| formula | symmetry | system | method | remark | result | experiment |
|---|---|---|---|---|---|---|
| Sc6Pt4AlGa | C2/m | - | DFT-PBEsol | - | volume 18.4 Å³ per atom | - |
| powellite (CaMoO4) | - | +3% biaxial strain in the (110) plane, other dimensions held | DFT-PBEsol | - | computed smallest direct gap 3.383 eV | unstrained CaMoO4 (tetragonal scheelite, I41/a): band gap = 3.79 eV (powder, UV-vis diffuse reflectance) |
| Ba3FeBi2O9 | P-3m1, no. 164 | - | DFT-PBEsol | - | density of states within about 0.4 eV of the Fermi level 0.192 states/eV per atom; spin polarisation near the Fermi level -41.73 %; largest spin moment on one atom 2.649 μB | - |
| CaF2 | Pnma | - | EV93 | - | mean electronic relative permittivity 2.350; long-wavelength refractive index (mean over directions) 1.533 | CaF2 (fluorite, Fm-3m): electronic permittivity = 2.045; CaF2 (phase not stated): refractive index = 1.434 (polycrystal, at 587.6 nm, hot-pressed, Irtran 3) |
| Zr2CuPdAl2 | C2/m | - | DFT-PBEsol | - | bulk modulus 139 GPa | - |
| PtSiS | Pca21, no. 29 | - | PET-MAD-S 1.6 (machine-learned potential) | - | shear modulus (Hill average) 87.46 GPa; Young's modulus (Hill average) 216.6 GPa; Poisson's ratio (Hill average) 0.238; longitudinal speed of sound in a polycrystal 5.435 km/s; transverse speed of sound in a polycrystal 3.187 km/s; elastic Debye temperature 414.0 K | - |
| Ni9Ga2Ge | P-3m1 | - | PBEsol+SOC | doubtful: it includes the strain energy of another functional's geometry | energy of mixing from Ni3Ge and Ni3Ga in the Pm-3m structure 1.165 meV/atom | - |
| CaMg2CdO4 | Cmmm | +3% biaxial strain in the (001) plane, other dimensions held | hybrid DFT (HSE06) | - | computed band gap 3.42 eV | - |
| Zn3Ir | I4/mmm | on the lattice of Zn3Al | DFT (r2SCAN) | without LO-TO splitting | highest zone-center phonon frequency 171 cm⁻¹ | - |
| Al3PAs2 | P63mc, no. 186 | -3% uniaxial strain along [1-100], other dimensions held | hybrid DFT (HSE06) | - | computed band gap 2.03 eV | - |
| SrAuSi | P-6m2, no. 187 | - | hybrid DFT (HSE06) | - | lowest optical phonon at the zone centre (negative if imaginary) 99.24 cm⁻¹ | - |
| YCuS2 | P3m1, no. 156 | - | SevenNet-0+D3(BJ) (machine-learned potential) | - | volume 19.7 Å³ per atom | YCuS2 (Pnma): volume = 21.06 Å³/atom (diffraction) |
| WO3 | P-421m, no. 113 | -1.5% biaxial strain in the (100) plane | vdW-DF-C09 | - | volume 13.4 Å³ per atom | unstrained WO3 (P21/c): volume = 13.22 Å³/atom (diffraction) |
| MgCd2Zn2S5 | Imm2, no. 44 | +0.5% biaxial strain in the (001) plane | TM | - | computed band gap 1.79 eV | - |
| Hf3Si2 | P4/mbm, no. 127 | +1% biaxial strain in the (001) plane, other dimensions held | HSE12s+SOC | - | computed band gap 0.00 eV | - |
| Y3ScPt4 | P4/mmm, no. 123 | - | DFT (r2SCAN) | - | density 11.20 g/cm³; mean distance to the nearest neighbour 2.946 Å; lattice constant a 3.430 Å; lattice constant c 13.77 Å; mean distance from the Pt site to its 14 nearest neighbours 3.172 Å | - |
| L12 Pd3Cu | - | - | DFT-PBEsol | - | volume 13.8 Å³ per atom | - |
| Au4PdIn | C2/m | - | DFT (r2SCAN) | - | density of states within about 0.2 eV of the Fermi level 0.306 states/eV per atom; Drude plasma energy (mean over directions) 7.112 eV; resistivity times mean free path, ρλ (mean over directions) 10.44 10⁻¹⁶ Ω m² | - |
| Ta2Nb2CN3 | Pmm2, no. 25 | - | DFT-PBEsol | - | density of states within about 0.2 eV of the Fermi level 0.407 states/eV per atom; shear modulus (Hill average) 214.6 GPa; Young's modulus (Hill average) 530.4 GPa; Poisson's ratio (Hill average) 0.236; longitudinal speed of sound in a polycrystal 7.322 km/s; transverse speed of sound in a polycrystal 4.304 km/s | - |
| MgIn2O4 | Cmcm, no. 63 | - | r²SCAN0 | - | volume 11.4 Å³ per atom | - |
| BaCaTe2 | R-3m, no. 166 | - | hybrid DFT (HSE06) | - | computed band gap 2.21 eV | - |
| Ba2BiSbO6 | C2/m, no. 12 | +2% uniaxial strain along [100] | rVV10 | - | volume 16.4 Å³ per atom | unstrained Ba2BiSbO6 (C2/m): volume = 15.54 Å³/atom (diffraction) |
| SrAl | P63/mmc, no. 194 | - | BEEF-vdW | - | volume 36.9 Å³ per atom | - |
| Ti3AlN2 | P63/mmc | - | DFT-PBEsol | without LO-TO splitting | highest zone-center phonon frequency 587 cm⁻¹ | - |